r2SCAN predicts that NiHf6Ge2 (P-62m) (under uniaxial strain of -1% in the [0001] direction) has an atomic volume of 18.9 A^3/atom.
PET-OMat-S (machine-learned potential) gives La6As2Se3S (C2) (on the lattice of La6P2Se3S) (remark: without LO-TO splitting) an ω_max(Γ) of 228 cm^-1.
As measured, Li2O (Fm-3m) has a volume of 8.26 Å³/atom (diffraction). rigid-ion Morse (force field) predicts that Li2O (Pnma) has an atomic volume of 7.8 A^3/atom.
PBEsol gives Au2SiS3 (Cc) a me* of 0.39 mₑ.
LDA predicts that AuAg3In2 (Amm2) (remark: doubtful: it includes the strain energy of another functional's geometry) has an E_form of -0.07 eV/atom.
PET-OMat-S (machine-learned potential) predicts that LiCdPTe4 (I-4) (-2.4% uniaxial strain along [110], other dimensions held) (remark: without LO-TO splitting) has an ω_max(Γ) of 344 cm^-1.
r2SCAN predicts that K2In2PbSn (P4mm) has an ω_max(Γ) of the simulation cell of 140.1 cm^-1.
r2SCAN+rVV10 gives NiAu (P4/nmm) a theoretical energy band gap of 0.00 eV.
r2SCAN gives GaInAuTi (Pmmm) a DOS within ~0.4 eV of EF of 0.489 states/eV per atom, an ω_max(Γ) of the simulation cell of 239.3 cm^-1 and an E_mix (ref. TiAuIn2 and TiAuGa2, both P4/mmm) of 27.25 meV/atom.
PBEsol predicts that Cu4AuEr (F-43m) (+2.4% biaxial (001) strain at constant perpendicular cell length) has a DOS within ~0.2 eV of EF of 1.451 states/eV per atom, a DOS spin polarization near EF of -57.19 %, a largest on-site spin moment of 2.581 μ_B, a strain energy per atom of 13.97 meV/atom and a ⟨σ∥⟩ (tension positive) of 5.896 GPa.
PBEsol predicts that Zn3Cd2MgTe6 (Pmm2) has a lowest zone-center optical phonon frequency (negative if imaginary) of 27.51 cm^-1.
r2SCAN gives tetragonal MoGe2 (strained +3% in shear between [001] and [100]) an average nearest-neighbor distance of 2.656 Å, a min. Ge–1NN distance of 2.649 Å and a distance from germanium to the furthest atom in its first coordination sphere of 2.786 Å.
HSE06 gives HgBeMg2S4 (R3m) a theoretical smallest direct gap of 2.175 eV.
WC predicts that Ni2AgMo (I4/mmm) has a DOS within ~0.2 eV of EF of 1.103 states/eV per atom and an average band velocity magnitude at EF of 1.957 10⁵ m/s.
SOGGA predicts that Pb2TlKBr6 (R3) has an atomic volume of 37.0 A^3/atom.
r2SCAN+D3(BJ) gives Pt3SnS6Se2 (P3m1) a me* of 0.61 mₑ.
rev-vdW-DF2 gives WTi4 (I4/m) a DOS within ~0.2 eV of EF of 1.611 states/eV per atom.
PBEsol+D3(BJ) gives Mg6Ga3Si2Ge (C2) (-2.4% biaxial strain in the (001) plane) a theoretical energy band gap of 0.00 eV.
TPSS predicts that Ag2LaLi (R-3m) has a DOS within ~0.2 eV of EF of 0.689 states/eV per atom and an average band velocity magnitude at EF of 4.355 10⁵ m/s.
vdW-DF3-opt1 gives KAlSbH (R3m) (-2% biaxial strain in the (0001) plane) a ⟨σ∥⟩ (tension positive) of -1.865 GPa.
PBEsol+D3(BJ) predicts that Zn3CdSeTe3 (Amm2) has an atomic volume of 26.9 A^3/atom.
HSE06 gives ω-Nb a DOS within ~0.4 eV of EF of 0.825 states/eV per atom and an ω_max(Γ) of the simulation cell of 256.9 cm^-1.
r2SCAN gives PbSn2O6 (Cm) a mass density of 7.453 g/cm^3, an average nearest-neighbor distance of 2.074 Å, a unit-cell parameter a of 15.21 Å, a b lattice parameter of 3.252 Å, a lattice parameter c of 4.880 Å and an angle between the a and c axes of the conventional cell of 93.29 degrees.
LAK gives Re2S2TeSe (Imm2) an E_form of -0.46 eV/atom.
LDA gives Sn3Se4Te2 (P3m1) a DOS within ~0.2 eV of EF of 0.338 states/eV per atom.
WC predicts that CdZnFr2I6 (P-3m1) (lattice parameters set to Fr2MgZnI6 values) has a theoretical smallest direct gap of 1.959 eV.
PBEsol gives HgZnSi2Bi4 (I-4) (remark: without LO-TO splitting) an ω_max(Γ) of 297 cm^-1.
PBEsol predicts that Al4In2P5As (P3m1) has a me* of 0.35 mₑ.
WC predicts that PtW5 (Cmmm) has an E_form of 0.10 eV/atom.
r2SCAN+D4 gives AuS2I (C2221) a theoretical smallest direct gap of 0.858 eV.
HSE06 predicts that AuAg3 (Fmmm) has an atomic volume of 17.6 A^3/atom.
r2SCAN+rVV10 predicts that TaRuBa2O6 (Fm-3m) has an atomic volume of 13.2 A^3/atom.